ScAuSn intermetallic (P-6m2) by PET-MAD-S 1.6 (machine-learned potential) => volume 20.8 Å³ per atom [observed: ScAuSn (F-43m): volume 22.04 Å³/atom (diffraction)]
C6H8N3O5Re (P-1), under 2 GPa by r²SCAN+D3(BJ) => lattice constant a 4.837 Å, lattice constant b 8.915 Å, lattice constant c 10.06 Å, density 3.091 g/cm³, mean distance to the nearest neighbour 1.227 Å, shortest distance from Re to its first shell of neighbours 1.717 Å
Y2IrCu3 intermetallic (R-3m) by DFT (PBEsol) => lowest optical phonon at the zone centre (negative if imaginary) 109.0 cm⁻¹
C4H7I2NS2 (Cc) by r2SCAN meta-GGA => lattice constant a 16.44 Å, lattice constant b 5.996 Å, density 2.520 g/cm³, mean distance to the nearest neighbour 1.410 Å, β of the conventional cell 126.8 °, shortest distance from N to its first shell of neighbours 1.321 Å [observed: a = 16.121, b = 5.95, c = 13.105 Å (293 K, X-ray diffraction, on the paper's own axes)]
Mn3FeV2Al2 intermetallic (Fmmm) by PBEsol+SOC (remark: doubtful) => density of states within about 0.2 eV of the Fermi level 0.725 states/eV per atom, largest spin moment on one atom 1.281 μB, largest orbital moment on one atom, in size 0.027 μB
3R-silver gallate by TASK => mean electron mass 0.38 electron masses
CaZn (Pm-3m) by DFT (PBEsol) => energy of formation -0.20 eV per atom
cerium scandium silicide (CeScSi) (I4/mmm) by DFT (PBEsol) => volume 22.6 Å³ per atom [observed: volume 24.26 Å³/atom (diffraction)]
YLuCr2O8 (I-4m2), spins alternating (001) planes by HSE06 hybrid DFT => net moment 0.00 μB per atom
ordered Cd0.25Mg0.75Te (Pmm2) by HLE17 => computed band gap 2.62 eV [observed: Cd0.25Mg0.75Te (alloy, F-43m): band gap 2.8 eV (film)]
Pb2CdSnTe4 (P4/mmm), P4mm order with 57% unlike pairs by r2SCAN meta-GGA (remark: doubtful) => density of states within about 0.4 eV of the Fermi level 0.131 states/eV per atom
PdAgZnGa intermetallic (F-43m) by DFT (PBEsol) => energy of formation -0.31 eV per atom
radium tin hydride (RaSnH6) (R-3) by DFT (PBEsol) => bulk modulus 31 GPa
SrSbAsO6 (P312) by r2SCAN meta-GGA => onset of strong absorption (10 per μm) 4.883 eV, reflectance at 589 nm 9.085 %, refractive index at 589 nm 1.863, extinction coefficient at 589 nm 0.000, refractive index at 193 nm 1.873, extinction coefficient at 193 nm 0.536
H4CuO2Cl2 (Pmna), at 5 GPa by r²SCAN+rVV10 => net moment 0.11 μB per atom
Si9C7 (P3m1), under 8 GPa by DFT-LDA => density of states within about 0.4 eV of the Fermi level 0.176 states/eV per atom